| compound | symmetry | case | functional | VBM depth below vacuum [eV] | experimental value |
|---|---|---|---|---|---|
| Ca2PbO4 | Pbam | (111) surface | r²SCAN+rVV10 | 5.38 | - |
| rutile tin dioxide | - | (110) facet | r2SCAN meta-GGA | 7.68 | SnO2 (rutile, P42/mnm): ionisation energy = 8.5 eV |
| In$_{2}$SnS | No. 122 | (110) facet | r²SCAN+rVV10 | 4.77 | - |
| Cd$_{3}$Se$_{2}$S | No. 156 | (11$\bar{2}$0) facet | r²SCAN+rVV10 | 6.03 | - |
| manganese bismuth telluride (Bi$_{2}$MnTe$_{4}$) | No. 166 | (0001) facet | r²SCAN+rVV10 | 5.04 | - |
| 2H-SiC | P63mc | (10-10) surface | r²SCAN+rVV10 | 5.80 | SiC (cubic, F-43m): ionisation energy = 7 eV (photoemission threshold) |
| P$_{4}$O$_{7}$Se | No. 14 | (010) facet | r²SCAN+rVV10 | 6.92 | - |
| ordered PbSe$_{0.25}$S$_{0.75}$ | No. 166 | (01$\bar{1}$8) facet | r2SCAN meta-GGA | 4.66 | - |
| MgMnF6 | R-3 | (01-12) surface | r²SCAN+U | 9.98 | - |
| ordered Ta$_{0.5}$Nb$_{0.5}$O$_{2}$ | No. 4 | (001) facet | r2SCAN meta-GGA | 4.94 | - |
| K$_{2}$P$_{2}$S$_{6}$ | No. 71 | (110) facet | r²SCAN+rVV10 | 5.46 | - |
| KTlSe$_{3}$ | No. 14 | (100) facet | r2SCAN meta-GGA | 5.08 | - |
| TlSr2YCu2O7 | P4/mmm | (103) surface | r2SCAN meta-GGA | 5.18 | - |
| ordered Mg$_{0.8}$Zn$_{0.2}$Se | No. 160 | (11$\bar{2}$0) facet | r²SCAN+rVV10 | 6.20 | - |
| ordered CdSe$_{0.75}$S$_{0.25}$ | No. 31 | (010) facet | r²SCAN+rVV10 | 5.98 | - |
| Y$_{4}$NiMn$_{3}$O$_{12}$ | No. 2 | (1$\bar{1}$2) facet | r2SCAN meta-GGA | 5.17 | - |
| K3SbO4 | P2/c | (10-1) surface | r2SCAN meta-GGA | 4.11 | - |
| AcBi$_{3}$S$_{6}$ | No. 11 | (101) facet | r²SCAN+rVV10 | 6.04 | - |
| Sb$_{3}$Te$_{2}$S | No. 164 | (0001) facet | r²SCAN+rVV10 | 4.55 | - |
| AgAlTeSe | Cc | (010) surface | r2SCAN meta-GGA | 5.68 | - |
| As2Cl | C2/m | (20-1) surface | r²SCAN+rVV10 | 5.31 | - |
| TlAsO$_{2}$ | No. 57 | (100) facet | r2SCAN meta-GGA | 5.62 | - |
| Zn2GeS4 | I-42m | (101) surface | r2SCAN meta-GGA | 6.54 | - |
| ordered Cd$_{0.5}$Zn$_{0.5}$Se | No. 115 | (112) facet | r²SCAN+rVV10 | 5.96 | - |
| ordered Ba$_{0.5}$Ca$_{0.5}$Te$_{2}$ | No. 97 | (112) facet | r2SCAN meta-GGA | 4.00 | - |
| indium disilicate (In$_{2}$Si$_{2}$O$_{7}$) | No. 12 | (110) facet | r2SCAN meta-GGA | 7.58 | - |
| orthorhombic gadolinium scandate | - | (121) facet | r2SCAN meta-GGA | 6.31 | - |
| cubic GeTe | Fm-3m | (100) surface | r²SCAN+rVV10 | 4.40 | - |
| Ag2ZnSnS4 | I-42m | (001) surface | r2SCAN meta-GGA | 5.29 | - |
| CuMnGaS$_{3}$ | No. 8 | (010) facet | r2SCAN meta-GGA | 5.47 | - |
| Y$_{2}$MnS$_{4}$ | No. 36 | (130) facet | r2SCAN meta-GGA | 4.80 | - |
| Li$_{2}$GeN$_{2}$ | No. 14 | (100) facet | r2SCAN meta-GGA | 4.16 | - |